Computed values

Compound  Space group  measured  Theory  Volume [Å³/atom]
In4Sn3Pb  I-42m  -  DFT (PBEsol)  27
ordered Mg0.75Zn0.25O  P-43m  -  DFT (PBE)  12
Nb2Si3C5  Imm2  -  r2SCAN+rVV10  12
rock-salt silicon carbide  -  SiC (R3m): volume 10.33 Å³/atom (diffraction)  RPBE  9
rhombohedral BaTiO3  R3m  volume 12.84 Å³/atom (diffraction)  DFT (PBEsol)  13
ordered InSb0.25As0.75  P-43m  -  PET-OMAD-S (machine-learned potential)  30
ordered TiNiSi0.25Ge0.75  Pm  -  DFT-LDA  13
TaWO3  Cm  -  PET-MAD-S 1.6 (machine-learned potential)  11
ordered TlAl0.5In0.5Se2  I-42m  -  rev-vdW-DF2  28
zinc-blende aluminum phosphide  F-43m  -  GFN1-xTB (tight binding)  21
ZrS2  P63/mmc  -  PBE+D3(BJ)  21
3C-gallium phosphide  -  volume 20.24 Å³/atom (diffraction)  DFT (PBEsol)  20
spinel cadmium aluminate  -  -  DFT (r2SCAN)  11
B2 LiMg  Pm-3m  -  MEAM (force field)  20
ordered TaSi0.5Ge0.5  Pmmm  -  PET-OMAD-S (machine-learned potential)  16
Sc3BSn  R-3m  Sc3BSn (Pm-3m): volume 19.10 Å³/atom (diffraction)  DFT (r2SCAN)  20